DFT results

| Crystal | Symmetry | System | Method | Remark | VBM depth below vacuum [eV] | observed |
|---|---|---|---|---|---|---|
| Y₂ClF(112̄0) | R3m, #160 | 5.5 Å film | GGA-PBE | - | 2.8 | - |
| CdZn₂S₂Se(112̄0) | P3m1, #156 | 7.9 Å film | PBE+D3(BJ) | - | 5.9 | - |
| ordered Zr₀.₅Ti₀.₅O₂(100) | Pmma, #51 | 9.7 Å film | HSE06 hybrid DFT | - | 7.4 | - |
| WSSe | Cm, #8 | two-dimensional (2D) nanosheet, 3 layers | PBE+D3(BJ) | doubtful | 5.0 | - |
| Ge₄SSeTe₂ | Pm, #6 | two-dimensional (2D) nanosheet, 1 layer | rev-vdW-DF2 | doubtful | 4.7 | - |
| ordered W₀.₅Mo₀.₅Te₂ | Pmma, #51 | two-dimensional (2D) nanosheet, 3 layers | HSE06 hybrid DFT | - | 5.0 | - |
| ThOS(100) | P4/nmm, #129 | 5.9 Å film | r2SCAN meta-GGA | - | 5.5 | - |
| W2S3Se | Cm | sheet, 2 layers | r2SCAN meta-GGA | doubtful | 5.0 | - |
| B2NP | R3m | (11-20) surface, 8.7 Å film | HSE06 hybrid DFT | - | 5.3 | - |
| InGaAlP₃(112̄0) | P3m1, #156 | 7.9 Å film | PBE+D3(BJ) | - | 5.5 | - |
| AlB₂N₃(100) | I4̄m2, #119 | 6.8 Å film | WC | - | 5.4 | - |
| LiBiCl4 | C2/m | sheet, 1 layer | r2SCAN+D3(BJ) | - | 7.8 | - |
| RbGeCl3 | P21/m | (100) surface, 5.5 Å film | GGA-PBEsol | - | 6.3 | - |
| MoS2 | - | W substituting for Mo in a sheet, 1 in 12 | GGA-PBEsol | - | 5.9 | - |
| GeSnO4 | P21/c | (001) surface, 5.1 Å film | GGA-PBE | - | 7.4 | - |
| Cu2O | Pn-3m | (111) surface, 7.5 Å film | HSE03 | - | 5.7 | ionisation energy 5.78 eV ((111) face, 90 K, 6 eV laser photoemission) |